GGA-PBEsol run on orthorhombic InSnF5 in Immm, -0.75% biaxial strain in the (001) plane finished: V/N = 20 Å³/atom
r2SCAN+rVV10 run on tetragonal Au3Sb in I4/mmm finished: V/N = 19 Å³/atom
OFR2 run on LaPd2Ga3 in P6/mmm finished: V/N = 18 Å³/atom [expt.: volume 18.29 Å³/atom (diffraction)]
WC run on cubic RhSn2 in Fm-3m, -1% biaxial strain in the (001) plane finished: V/N = 21 Å³/atom [expt.: unstrained RhSn2 (I4/mcm): volume 19.37 Å³/atom (diffraction)]
r²SCAN run on 211 MAX phase V2AlC, -2% uniaxial strain along [11-20] finished: V/N = 12 Å³/atom
SOGGA11 run on monoclinic SrInBi2 in C2/m finished: V/N = 32 Å³/atom
vdW-DF-cx run on rock-salt ZnO in Fm-3m, -1% uniaxial strain along [111] finished: V/N = 10 Å³/atom [expt.: unstrained ZnO (P63mc): volume 11.90 Å³/atom (298 K, diffraction)]
GGA-PBEsol run on hexagonal Mg3AlB8 in P6/mmm finished: V/N = 9 Å³/atom
AM05 run on cubic Mn2CoIn in F-43m (remark: not the ground state) finished: V/N = 14 Å³/atom
SevenNet-0 (machine-learned potential) run on rhombohedral Rb3ScBr6 in R-3 finished: V/N = 40 Å³/atom
r²SCAN run on tetragonal MgLaPd2Al in I-4m2 finished: V/N = 21 Å³/atom
DFT-LDA run on rhombohedral LiRhSe2 in R-3m finished: V/N = 17 Å³/atom